DFT results

At the the relaxation of a second structure type (r²SCAN) level, half-Heusler ThRhSb shows a calculated change of the functional's gap to the ZrBeSi-type form of -0.91 eV and a change of volume to the ZrBeSi-type form of -5.7 %. According to HSE06 hybrid DFT, Magnéli phase V₆O₁₁ has a calculated band gap of 1.2 eV. According to r2SCAN meta-GGA, trigonal Th₃SiBi₂ [P-3m1] has a volume of 32 Å³ per atom. According to the RPA on formation and cohesion (on r²SCAN's orbitals), NiAs-type PdTe has a cohesive energy by the RPA of 3.24 eV per atom and a formation energy by the RPA of -0.341 eV per atom. In experiments on it, the cohesive energy is 626 kJ/mol (heats of formation) and the formation enthalpy is -9 kcal/mol (298 K). At the DFT (PBEsol) level, tetragonal CuAuSn [I4/mmm] shows a density of 11.85 g/cm³, an energy above competing phases of 16 meV/atom and a states at Fermi level of 0.31 per eV per atom. At the r2SCAN meta-GGA level, monoclinic Sr₂SnS₄ [P2₁/m] shows a density of 3.67 g/cm³ and a cohesive energy of 4.26 eV/atom. As measured, Sr2SnS4 (orthorhombic) has a density of 3.76 g/cm³ (calculated from X-ray cell). At the r2SCAN meta-GGA level, trigonal ZnMnS₂ [P3m1] shows a shear modulus of 25 GPa and a Young's modulus of 67 GPa. According to PBEsol+DMFT at 600 K, paramagnetic, inverse spinel FeGa₂O₄ [Imma] has a largest instantaneous local moment along one axis by DMFT of 3.87 μB, a paramagnet's largest lasting local moment along one axis by DMFT of 3.85 μB and a gap of the paramagnet by DMFT of 1.12 eV. According to r²SCAN+U, monoclinic Ca₂Ni₃O₈ [C2/m] has a density of 4.44 g/cm³ and an energy above competing phases of 29 meV/atom. At the HSE06 hybrid DFT level, Sn5S6 [C2/m] shows a calculated least direct gap of 0.98 eV and a calculated band gap with spin-orbit coupling of 0.72 eV. At the r²SCAN+rVV10 level, LiPd2Bi [Fm-3m] shows a density of 10.55 g/cm³, an energy above competing phases of -4 meV/atom, a cohesive energy of 3.68 eV/atom and a states at Fermi level of 0.41 per eV per atom. At the RPBE level, orthorhombic PtSi [Pnma] (compare: elements) shows a volume in RPBE of 15.62 Å³ per atom and a formation energy in RPBE of -0.644 eV per atom. In the lab, it shows a volume of 14.79 Å³/atom (diffraction) and a formation enthalpy of -120 kJ/mol (298.15 K).